Hf₄WN₄ (space group I4/m), +1.2% (100) biaxial strain
functional: r²SCAN
remark: doubtful
ΔE vs. the undeformed cell: 5.557 meV/atom

Ca2Rh (space group Fm-3m)
functional: r²SCAN
a: 6.878 Å
volumetric mass density: 3.736 g/cc
average nearest-neighbor distance ⟨dNN⟩: 2.978 Å
minimum Rh–neighbor distance d_min: 2.978 Å

Au₃TaSe₄ (space group P4̄3m)
functional: CAM-B3LYP
calculated band gap Eg: 3.8 eV

Co₂NiSn (space group P4/mmm)
functional: r²SCAN
remark: doubtful: it relaxed to a cell whose proportions differ from the given one's by over 8%
cell volume per atom: 13 A^3/atom

SrTlO₃ (space group Pm3̄m)
functional: MACE-MPA-0 (machine-learned potential)
speed of sound (longitudinal, polycrystalline): 4.440 km s⁻¹
vt (polycrystal): 2.225 km s⁻¹
Debye temperature (elastic): 295.6 K

HfRh₄In₂Si (space group P4/mmm), +2% (001) biaxial strain
functional: HSE
electronic density of states near the Fermi level (within about 0.2 eV): 0.417 states/eV per atom
average in-plane normal stress (+ tensile, − compressive): 4.736 GPa

Na₄GaCl₅ (space group C2/m), (001) biaxial strain, ε∥ = +2%, ε⊥ = 0
functional: HSE
average nearest-neighbor distance ⟨dNN⟩: 2.856 Å
distance from chlorine to the closest atom in its first coordination shell: 2.823 Å
distance from chlorine to the furthest atom in its first coordination sphere: 3.043 Å

In₃BP₄ (space group R3̄m), at 6 gigapascals
functional: GGA-PBEsol
a: 3.589 Å
unit-cell edge length c: 35.75 Å
volumetric mass density: 5.984 g/cc
average nearest-neighbor distance ⟨dNN⟩: 2.487 Å

Ti₃VCrN₅ (space group R3m)
functional: PET-OMat-S (machine-learned potential)
cell volume per atom: 9 A^3/atom

KScHf2O6 (space group P4/mmm), at 6 GPa
functional: MACE-MPA-0 (machine-learned potential)
cell volume per atom: 13 A^3/atom

InGa₂B₂As₅ (space group R3m)
functional: r²SCAN
formation energy per atom: 0.0 eV/atom

hcp Hf (space group P6₃/mmc)
functional: WC+SOC
calculated band gap Eg: 0.0 eV
experiment: band gap = 0 eV (a metal, no gap)

Pd2Pt6Zr (space group Imm2)
functional: PET-MAD-S 1.6 (machine-learned potential)
formation energy per atom: -0.5 eV/atom

Pt₂NiCo₃ (space group C2/m)
functional: r²SCAN
volumetric mass density: 13.82 g/cc
average nearest-neighbor distance ⟨dNN⟩: 2.514 Å
a: 8.626 Å
lattice parameter b: 2.672 Å
unit-cell edge length c: 7.149 Å
cell angle beta (conventional cell): 114.1 °

Sr₂CaMgCl₈ (space group Cmmm)
functional: TM
formation energy per atom: -2.4 eV/atom

Cs₂KTiF₆ (space group Fm3̄m)
functional: MS-PBEl
spin polarization around the Fermi energy: 100 %
highest spin magnetic moment among all atomic sites: 0.923 μB

NaNi2In2 (space group C2/m), on the lattice of SrNi2In2
functional: GGA-PBEsol
Debye temperature (elastic): 219.7 K

Cs5AuAs2 (space group R-3m)
functional: GGA-PBEsol
calculated band gap Eg: 0.8 eV

MnFe2Si (space group Fm-3m), +1.5% biaxial strain in the (001) plane
functional: GGA-PBEsol
cell volume per atom: 11 A^3/atom
experiment: unstrained MnFe2Si (Fm-3m): volume = 10.92 Å³/atom (diffraction)

ZnRh2Se4 (space group C2/m)
functional: SevenNet-l3i5 (machine-learned potential)
cell volume per atom: 20 A^3/atom

AlBiO₃ (space group C2/m)
functional: PBE0
calculated band gap Eg: 4.2 eV

Ni8AgIn3 (space group P-6m2)
functional: r²SCAN
remark: doubtful: the average over energy may be far from the value at the Fermi level itself, and can even change the other way
electronic density of states near the Fermi level (within about 0.4 eV): 0.954 states/eV per atom

SrMgAl₃ (space group I4̄m2)
functional: SevenNet-0 (machine-learned potential)
shear modulus (VRH average): 15.17 GPa
Young's modulus (Voigt–Reuss–Hill average): 40.63 GPa
C11: 59.20 GPa
C12: 26.56 GPa
C13: 36.32 GPa
C33: 65.62 GPa

Na6Si2O7 (space group P2/c), +1% biaxial strain in the (001) plane
functional: GGA-PBEsol
calculated minimum direct energy gap: 3.334 eV

Zr₅TaRu₈Ga₂ (space group P2/m), +0.8% (100) biaxial strain
functional: HSE
electronic density of states near the Fermi level (within about 0.4 eV): 0.228 states/eV per atom
ΔE vs. the undeformed cell: 2.320 meV/atom
average in-plane normal stress (+ tensile, − compressive): 2.845 GPa

MgNiN (space group P4/mmm)
functional: vdW-DF2
formation energy per atom: -0.6 eV/atom

Hf₂Te (space group Cmcm)
functional: HSE
calculated band gap Eg: 0.0 eV

Ti₃Pd₅ (space group P4/mmm), -1.2% [100] uniaxial strain
functional: AM05
electronic density of states near the Fermi level (within about 0.2 eV): 0.720 states/eV per atom

SrNi₂Si₂ (space group I4/mmm)
functional: HSE
calculated band gap Eg: 0.0 eV

Pt₃Se₄ (space group C2/m)
functional: HSE
electronic density of states near the Fermi level (within about 0.2 eV): 0.283 states/eV per atom

In₅GaAl₂Sb₈ (space group Cm), (001) biaxial strain, ε∥ = +3%, ε⊥ = 0
functional: GGA-PBEsol
remark: doubtful
ΔE vs. the undeformed cell: 13.82 meV/atom

InGa3Al4N8 (space group P3m1)
functional: TASK
calculated band gap Eg: 2.4 eV